First-principles data

1. InGaSe3 [#194]: MACE-MPA-0 (machine-learned potential) volume 25.6 A^3/atom
2. W2MoSi6 [#21], uniaxial strain ∥ [001]: -1.5%: MACE-MPA-0 (machine-learned potential) total energy per atom referenced to zero strain 3.921 meV atom⁻¹, applied uniaxial stress (σ > 0 for tension) -6.327 GPa
3. LaMn6CoO12 [#12]: PBE+U net magnetic moment μ 1.30 μB per atom
4. Ru3Pt [Pm-3m]: PET-OMAD-S (machine-learned potential) bulk modulus B_0 309 GPa
5. Sm2Cr2Pt7Al16 [#71]: PBE volume 17.1 A^3/atom
6. CoPt2Ni [#47], (100) in-plane biaxial strain of +3%: r²SCAN DOS near E_F (about ±0.2 eV) 0.901 states/eV per atom, average band velocity magnitude at E_F 3.689 10⁵ m/s, spin polarisation of the electronic states near the Fermi level -62.67 %, largest single-site spin moment (m_max) 2.193 Bohr magnetons
7. Mn4AuZn3 [#123], uniaxial strain ∥ [100]: +1%: MACE-MPA-0 (machine-learned potential) total energy per atom referenced to zero strain -0.024 meV atom⁻¹, applied uniaxial stress (σ > 0 for tension) -0.055 GPa
8. RuNiSi4 [#166]: MACE-MPA-0 (machine-learned potential) volume 14.4 A^3/atom
9. CuTe [#194], at 2.5 GPa: optB88-vdW volume 25.3 A^3/atom [observed: CuTe (Pmmn) at ambient pressure: volume = 21.37 Å³/atom (diffraction)]
10. ZrO2 [#137], (001) in-plane biaxial strain of +1.2%: rigid-ion Morse (force field) (remark: doubtful) total energy per atom referenced to zero strain 7.242 meV atom⁻¹, average in-plane normal stress (+ tensile, − compressive) 8.581 GPa
11. LaMoP3 [Ama2], at 4 GPa: PBE volume 19.1 A^3/atom
12. La2RuTiO6 [R-3]: PBE volume 12.5 A^3/atom
13. TiAu2 [#139], (001) in-plane biaxial strain of -0.8%: PBEsol strain perpendicular to the (001) plane 0.710 %
14. ordered CuAl0.5In0.5Te2 [#82]: PET-OMat-S (machine-learned potential) volume 29.5 A^3/atom
15. cadmoselite (CdSe): r²SCAN C33 82.31 GPa, C44 12.85 GPa, polycrystalline Poisson's ratio ν (Hill average) 0.369, polycrystalline longitudinal sound velocity 3.615 km/s, transverse sound velocity v_t of the polycrystalline aggregate 1.645 km/s, Debye temperature from elastic constants 179.8 K [observed: C33 = 84.3 GPa, C44 = 13.4 GPa (hexagonal, single crystal, 298 K), Poisson's ratio = 0.37, longitudinal speed of sound = 3.63 km/s, transverse speed of sound = 1540 m/s (hexagonal, class 6mm, piezoelectrically stiffened shear mode v4D), Debye temperature = 181 K]
16. Si3C [#160], at 10 GPa: GFN1-xTB (tight binding) (remark: doubtful: it relaxed to a cell whose proportions differ from the given one's by over 8%) volume 15.1 A^3/atom
17. RbCdScN2 [#115]: PBE mass per unit volume 4.119 g/cm^3, average nearest-neighbor distance 2.417 angstrom, unit cell dimension a 4.033 angstrom, cell parameter along the c axis 6.715 angstrom, average distance from the Cd site to its 4 nearest neighbors 2.243 angstrom
18. Ge2SiN4 [#122], (100) in-plane biaxial strain of -2.25%: LDA total energy per atom referenced to zero strain 9.838 meV atom⁻¹, average in-plane normal stress (+ tensile, − compressive) -6.630 GPa
19. ordered Ta0.5Nb1.5AsBi [#25], uniaxial strain ∥ [001]: +1.5%: MACE-MPA-0 (machine-learned potential) volume 20.4 A^3/atom
20. ordered GaTe0.25Se0.5S0.25 [#156]: PBE+D3(BJ) mass per unit volume 4.970 g/cm^3, average nearest-neighbor distance 2.465 angstrom, unit cell dimension a 3.811 angstrom, cell parameter along the c axis 31.69 angstrom, average distance from the Ga site to its 4 nearest neighbors 2.485 angstrom
21. TaMoCuAl5 [P4/mmm], -3% biaxial strain in the (001) plane, other dimensions held: r²SCAN average nearest-neighbor distance 2.597 angstrom, minimum first-shell distance around Ta 2.597 angstrom, longest Ta bond length in the first coordination shell 2.869 angstrom
22. CuO [#131], (001) in-plane biaxial strain of +2.4%: rSCAN calculated E_gap 0.00 eV
23. CoVSe4 [#65], at 2.5 GPa: LDA longest Se bond length in the first coordination shell 2.388 angstrom, change in cell volume -2.117 %
24. TaReSe3Te [#156]: PBE DOS near E_F (about ±0.2 eV) 0.807 states/eV per atom, largest single-site spin moment (m_max) 0.000 Bohr magnetons
25. wurtzite AlP [P63mc]: PBEsol volume 20.8 A^3/atom
26. Ca4PdO6 [#167]: MACE-MPA-0 (machine-learned potential) volume 13.1 A^3/atom
27. ordered Na0.25Rb0.75H [#42]: PET-MAD-S 1.6 (machine-learned potential) formation energy -0.20 eV/atom
28. ordered SnMoS3.5Se0.5 [#6]: LDA DOS near E_F (about ±0.4 eV) 0.362 states/eV per atom
29. LiNbO3-type ZnGeO3 [#161]: rigid-ion Morse (force field) volume 9.4 A^3/atom
30. Tm2CoAl2Ge4 [#64]: PBE volume 17.7 A^3/atom
31. ZnTlGaO4 [R3m], on the lattice of ZnTlAlO4: SevenNet-l3i5+D3(BJ) (machine-learned potential) VRH shear modulus G 38.29 GPa, Young's modulus E in the Hill approximation 107.2 GPa, C11 231.0 GPa, C12 162.2 GPa, C13 142.4 GPa, C33 258.8 GPa
32. ordered Ge1.5Si1.5N4 [#5]: LDA lowest zone-centre optic mode frequency (negative when imaginary) 181.6 1/cm